formula; symmetry; system; expt.; functional; result
Li₂NaAsO₄; #31; -; -; HSE06; "calculated direct band gap 6.30 eV; calculated band gap with SOC 6.15 eV"
SrLiPO₄; #169; -; -; r2SCAN; magnetic moment 0.00 Bohr magnetons per atom
(101̄) NiCoTb₃ surface; #12; -; -; r2SCAN; electron work function 2.61 eV
SnHgK₂Se₄; #121; -; -; r2SCAN; formation energy -0.87 eV/atom
Zr2NiAs; P21/m; (100) surface, no spin; -; r2SCAN; electron work function 4.07 eV
V₂MnBaK₂O₈; #164; -; -; HSE06; formation energy -2.53 eV/atom
Fe₂Zn₂OTe₃; #115; -; -; HSE06; "calculated direct band gap 1.61 eV; calculated band gap with SOC 1.36 eV"
downeyite (SeO₂); -; (301) surface plane; -; r2SCAN; γ_surf 0.29 J/m^2
Fe₄MnZnO₈; #216; -; -; r2SCAN+U; "shear modulus 70 GPa; modulus of elasticity in tension 185 GPa"
InPd₂Tm₂; #127; -; -; r2SCAN; atomic volume 21.1 Å³ per atom
LaNiAs2; I-4m2; -; -; r2SCAN+DMFT at 600 K with a fixed double counting, paramagnetic; "paramagnetic DMFT band gap 0.0 eV; DMFT mass renormalization 1.13; Sommerfeld constant per formula unit calculated within DMFT 4.0 mJ/(mol K²); highest DMFT-calculated instantaneous local moment along the quantization axis 0.99 μB; max. long-lived local moment m_z (DMFT, PM phase) 0.05 μB"
TaCo2Ni; R-3m; -; -; r2SCAN; "theoretical density 12.54 g/cm³; cohesive energy of the solid 5.70 eV/atom; D(E_F) 0.46 per eV per atom"
SnCdGeAsP; #109; -; -; r2SCAN+rVV10; atomic volume 26.1 Å³ per atom
Ti₂Cr₂LaCa₃O₁₂; #6; -; -; r2SCAN+U; "maximum atomic magnetic moment μ_max 2.04 μB; saturation magnetization 0.00 T; min(E_non-FM) − E_FM -5 meV per magnetic atom"
Ga2Si2O7; C2/c; -; -; GW (G0W0@HSE06); calculated band-gap energy 7.80 eV
HgAg₂GeTeSe₃; #1; -; -; r2SCAN; calculated band-gap energy 0.42 eV
Gd2CuO4; I4/mmm; -; band gap 1.41 eV (powder, diffuse reflectance); r2SCAN; calculated band-gap energy 0.31 eV
sapphire (Al₂O₃); -; neutral vacancy on the O sublattice; -; r2SCAN with the RPA's correction; formation energy of a neutral vacancy of the highest-electronegativity element, including the random phase approximation correction 7.54 eV
HfCr2; Fd-3m; -; -; PBEsol+DMFT at 600 K with a fixed double counting, paramagnetic; "paramagnetic DMFT band gap 0.0 eV; DMFT mass renormalization 1.27; Sommerfeld constant per formula unit calculated within DMFT 5.0 mJ/(mol K²); highest DMFT-calculated instantaneous local moment along the quantization axis 2.11 μB; max. long-lived local moment m_z (DMFT, PM phase) 0.23 μB"
Ti5In2Sb; I4/mmm; -; -; r2SCAN+rVV10; magnetic moment 0.00 Bohr magnetons per atom
L12 Fe₃Ge; -; -; -; r2SCAN; formation energy -0.08 eV/atom
Ba₅P₄; #64; -; -; diffusion Monte Carlo on cohesion (with LDA's fixed nodes, against r2SCAN); ΔE_coh (DMC − DFT) -0.12 eV/atom
Ba3CaN2F2; Cm; -; -; HSE06; calculated direct band gap 2.31 eV
PdMgCa; #62; -; -; r2SCAN+rVV10; magnetic moment 0.00 Bohr magnetons per atom